Simulation summary

Task: estimate the PET-MAD-S 1.6 (machine-learned potential) result for Pb2SSe (R-3m) (under biaxial strain of +1.5% in the (0001) plane, other dimensions fixed) (remark: without LO-TO splitting).
Answer: highest Γ-point phonon frequency 181 cm^-1

Q: What does PET-MAD-S 1.6 (machine-learned potential) give for Pt4GeHf (P-6m2) (remark: without LO-TO splitting)?
A: The highest Γ-point phonon frequency is 180 cm^-1.

Task: estimate the PBE result for Ag2TaSbO6 (R-3) (remark: without LO-TO splitting).
Answer: highest Γ-point phonon frequency 819 cm^-1

Q: What does PET-MAD-S 1.6 (machine-learned potential) give for Tl2As2HfS6 (P-3) (remark: without LO-TO splitting)?
A: The highest Γ-point phonon frequency is 372 cm^-1.

Task: estimate the LDA result for GaAs (remark: without LO-TO splitting).
Answer: highest Γ-point phonon frequency 269 cm^-1
Measurements on it find a highest zone-centre phonon of 269 cm⁻¹ (far-infrared ellipsometry).

Q: What does MACE-MPA-0+D3(BJ) (machine-learned potential) give for Ca2In2O5 (Ima2) (remark: without LO-TO splitting)?
A: The highest Γ-point phonon frequency is 627 cm^-1.

Q: What does BLYP give for B2 TiZn (Pm-3m) (remark: without LO-TO splitting)?
A: The highest Γ-point phonon frequency is 193 cm^-1.

Task: estimate the PET-OMat-S (machine-learned potential) result for Ti3Mo2Cu5 (P3m1) (remark: without LO-TO splitting).
Answer: highest Γ-point phonon frequency 266 cm^-1

Q: What does PBEsol give for Ba2InNbO6 (P4/mmm) (under biaxial strain of +3% in the (001) plane, other dimensions fixed) (remark: without LO-TO splitting)?
A: The highest Γ-point phonon frequency is 728 cm^-1.

Q: What does SevenNet-l3i5 (machine-learned potential) give for LaLuAl2O6 (R32) (remark: without LO-TO splitting)?
A: The highest Γ-point phonon frequency is 725 cm^-1.

Task: estimate the PBE result for PtCu2 (P-3m1) (remark: without LO-TO splitting).
Answer: highest Γ-point phonon frequency 235 cm^-1

Q: What does SevenNet-l3i5 (machine-learned potential) give for Pb2TiMnO6 (Fm-3m) (remark: not the ground state; without LO-TO splitting)?
A: The highest Γ-point phonon frequency is 741 cm^-1.

Q: What does PET-OMat-S (machine-learned potential) give for Mn2GaAl2Si (P4mm) (remark: without LO-TO splitting)?
A: The highest Γ-point phonon frequency is 352 cm^-1.

Task: estimate the PBE+D3(BJ) result for HfPtS2Se2 (Pm) (-1% axial strain in the [010] direction) (remark: without LO-TO splitting).
Answer: highest Γ-point phonon frequency 330 cm^-1

Task: estimate the PET-OMat-S (machine-learned potential) result for Cd3ZnSe4 (Cmmm) (remark: without LO-TO splitting).
Answer: highest Γ-point phonon frequency 232 cm^-1

Task: estimate the PBE result for a nanosheet of Sb2TaNbS8 (ε_biax = -1% in plane) (remark: without LO-TO splitting).
Answer: highest Γ-point phonon frequency 342 cm^-1